First-principles data

Formula & Symmetry & Theory & Result & measured \\
\hline
Ti₆Bi₂O & No. 12 & PBEsol+DMFT & maximum long-time d-shell magnetic moment in the paramagnetic phase 0.254 μ_B; largest instantaneous d-shell moment m_inst 1.713 μ_B; quasiparticle mass enhancement 1.357 & - \\
Na₄HgP₂ & No. 166 & r2SCAN meta-GGA & density 3.239 g cm⁻³; nearest-neighbor distance averaged over all atoms 2.687 Å; unit cell dimension a 4.966 Å; unit cell dimension c 25.52 Å; avg. 1NN shell distance (Na site) 3.191 Å & a = 5.008 Å (single crystal, single-crystal X-ray diffraction) \\